{"formula": "tetragonal ordered Sn0.5Ge0.5S2", "sg": "I-4", "xc": "DFT-LDA", "remark": "doubtful: it relaxed to a cell whose proportions differ from the given one's by over 8%", "volume [Å³ per atom]": 23.8}
{"formula": "trigonal HfNb5CN5", "sg": "P3m1", "case": "at 12 GPa", "xc": "MACE-MPA-0 (machine-learned potential)", "volume [Å³ per atom]": 10.8}
{"formula": "monoclinic ordered Sn0.2Si0.8C", "sg": "Cm", "case": "under uniaxial strain of -0.5% in the [010] direction", "xc": "DFT (PBEsol)", "volume [Å³ per atom]": 11.2}
{"formula": "orthorhombic CdZn4SSe4", "sg": "Imm2", "xc": "r2SCAN meta-GGA", "volume [Å³ per atom]": 23.2}
{"formula": "monoclinic ordered MoSe1.25S0.75", "sg": "Cm", "case": "under uniaxial strain of +0.5% in the [010] direction", "xc": "GFN1-xTB (tight binding)", "volume [Å³ per atom]": 19.3}
{"formula": "Hg4SSeTe2", "sg": "Pm", "xc": "revPBE+D3(BJ)", "volume [Å³ per atom]": 31.0}
{"formula": "monoclinic ordered Hf0.25Ti0.75O2", "sg": "Pm", "case": "(001)-plane biaxial strain: +2%", "xc": "GFN1-xTB (tight binding)", "remark": "doubtful: it relaxed to a cell whose proportions differ from the given one's by over 8%", "volume [Å³ per atom]": 15.9}
{"formula": "L11 NiCu", "sg": "R-3m", "xc": "revPBE", "volume [Å³ per atom]": 11.6}
{"formula": "MnP-type CoAs", "case": "(001)-plane biaxial strain: -3%", "xc": "SevenNet-l3i5 (machine-learned potential)", "volume [Å³ per atom]": 13.2, "measured": "unstrained CoAs (Pnma): volume = 13.52 Å³/atom (diffraction)"}
{"formula": "HfTiGe2Si2", "sg": "C2", "case": "+1.6% uniaxial strain along [001]", "xc": "DFT (PBE)", "volume [Å³ per atom]": 16.3}
{"formula": "hexagonal MgY2Te4", "sg": "P-6m2", "case": "(0001)-plane biaxial strain: -1%", "xc": "r2SCAN meta-GGA", "volume [Å³ per atom]": 39.9}
{"formula": "PtNiSi2", "sg": "Pmn21", "xc": "PET-OMat-S (machine-learned potential)", "volume [Å³ per atom]": 13.8}